DFT results

compound	symmetry	system	experiment	functional	remark	result
monoclinic BaCuSbSe3	P21/m	-	-	DFT (PBEsol)	-	volume 26 Å³ per atom
cubic ordered Ga0.25Al0.75As	P-43m	+3% biaxial strain parallel to (001)	-	DFT (r2SCAN)	-	lowest optical phonon at the zone centre (negative if imaginary) 99.99 cm⁻¹; mean lattice thermal conductivity at 300 K 41.77 W/(m K); lattice thermal conductivity across the c axis at 300 K 42.26 W/(m K); lattice thermal conductivity along the c axis at 300 K 40.78 W/(m K); mean lattice thermal conductivity at 300 K with a single isotope of each element 42.50 W/(m K)
monoclinic Sr2Ca2Cd2P2BiSb	Cm	-	-	hybrid DFT (HSE06)	-	energy of formation -1.0 eV per atom
tetragonal Cd2SiS4	I-42m	+3% [100] uniaxial strain	-	DFT (LDA)	-	theoretical band gap 2.1 eV
rhombohedral Pb3SnSTe3	R3m	-1% [0001] uniaxial strain	-	DFT (PBEsol)	without LO-TO splitting	top optical phonon 181 cm⁻¹
hexagonal InGaBP3	P63mc	-3% biaxial strain parallel to (0001)	-	PET-OMAD-S (machine-learned potential)	-	energy relative to the unstrained cell 17.92 meV/atom; mean in-plane stress, positive in tension -5.307 GPa
tetragonal RhCd2	P4/mmm	-	-	MACE-MPA-0 (machine-learned potential)	-	shear modulus (Hill average) 34.36 GPa; Young's modulus (Hill average) 88.50 GPa; highest zone-centre vibration of the computed cell 196.2 cm⁻¹; Poisson's ratio (Hill average) 0.288; longitudinal speed of sound in a polycrystal 3.735 km/s; transverse speed of sound in a polycrystal 2.038 km/s
tetragonal Mo6IrAl	P4/mmm	-	-	PET-MAD-S 1.6 (machine-learned potential)	without LO-TO splitting	top optical phonon 311 cm⁻¹
orthorhombic NaLi2Zr3Rh3Sn3	Imm2	external pressure of 3 GPa	-	DFT (r2SCAN)	-	volume 17 Å³ per atom
orthorhombic BaAg2SiS4	I222	-	-	SevenNet-0 (machine-learned potential)	-	shear modulus (Hill average) 13.55 GPa; Young's modulus (Hill average) 35.95 GPa; Poisson's ratio (Hill average) 0.327; longitudinal speed of sound in a polycrystal 3.448 km/s; transverse speed of sound in a polycrystal 1.750 km/s; elastic Debye temperature 202.7 K
trigonal ZrSn3S3Se5	P3m1	with the lattice vectors of TiSn3S3Se5	-	HSE03	-	theoretical band gap 0.9 eV
monoclinic SrCaAu2Sb2	Cm	-	-	DFT (r2SCAN)	-	density of states within about 0.4 eV of the Fermi level 0.235 states/eV per atom; highest zone-centre vibration of the computed cell 180.1 cm⁻¹
Ga2In2TeS3Se2	P1	-	-	MACE-MPA-0 (machine-learned potential)	-	energy of formation -0.5 eV per atom
triclinic KCdSbBrF5	P1	-	-	hybrid DFT (HSE06)	-	theoretical smallest direct gap 5.096 eV
wurtzite BP	P63mc	+1.6% uniaxial strain along [11-20]	unstrained BP (F-43m): volume = 11.77 Å³/atom (diffraction)	DFT (LDA)	-	volume 11 Å³ per atom
LuWO4	P2/c	+2.4% biaxial strain in the (010) plane	-	BEEF-vdW	-	density of states within about 0.4 eV of the Fermi level 0.512 states/eV per atom; energy relative to the unstrained cell 10.58 meV/atom; mean in-plane stress, positive in tension 5.887 GPa
cubic CaMgIn2	Fm-3m	-	-	DFT (PBEsol)	-	bulk modulus 41 GPa
tetragonal Sc2HfVO	P4/mmm	-	-	LAK	not the ground state; doubtful: it includes the strain energy of another functional's geometry	energy of formation -1.1 eV per atom
γ-H2CdO2	-	+3% biaxial strain in (001), no Poisson relaxation	H2CdO2 (P-3m1): band gap = 4.45 eV (nanostructure, 40 nm, optical absorption)	GW (G₀W₀@PBEsol)	-	theoretical band gap 3.3 eV
tetragonal In2GaAlSb4	I-42m	-	-	DFT (r2SCAN)	without LO-TO splitting	top optical phonon 292 cm⁻¹
monoclinic HfTaGe4	C2/m	-	-	DFT (PBEsol)	-	volume 17 Å³ per atom
trigonal CaScAu2Ga2	P-3m1	external pressure of 2 GPa	-	r2SCAN+SOC	-	theoretical band gap 0.0 eV
TaAu3	Pmmn	-	-	PET-OMat-S (machine-learned potential)	-	lowest optical phonon at the zone centre (negative if imaginary) 56.78 cm⁻¹
YRhCuZn	F-43m	-	-	r2SCAN+D3(BJ)	-	volume 16 Å³ per atom
tetragonal ordered Ba0.5Sr0.5Cl2	P4/mmm	superlattice with a 1 + 1 repeat	-	DFT (r2SCAN)	doubtful: two programs disagree under PBEsol	mean electron mass 0.75 electron masses
orthorhombic Cs4AgI3	Cmmm	-	-	DFT (PBEsol)	-	theoretical smallest direct gap 2.304 eV
orthorhombic Cs3Au2I	Immm	-2% [001] uniaxial strain	-	DFT (r2SCAN)	-	energy relative to the unstrained cell 0.477 meV/atom; uniaxial stress, positive in tension -0.143 GPa
triclinic Co3V2O8	P-1	-	-	DFT (r2SCAN)	without LO-TO splitting	top optical phonon 868 cm⁻¹
hexagonal NbSi2C3	P63mc	-	-	DFT (r2SCAN)	-	energy of formation -0.1 eV per atom
cubic MgPd2Sn	Fm-3m	-	-	PBEsol+D3(BJ)-ATM	without LO-TO splitting	top optical phonon 262 cm⁻¹
hexagonal Li2Be2PAs	P-6m2	-	-	DFT (PBEsol)	-	bulk modulus 55 GPa
SrIrRhB2	I-4m2	-	-	DFT (r2SCAN)	-	lowest optical phonon at the zone centre (negative if imaginary) 96.39 cm⁻¹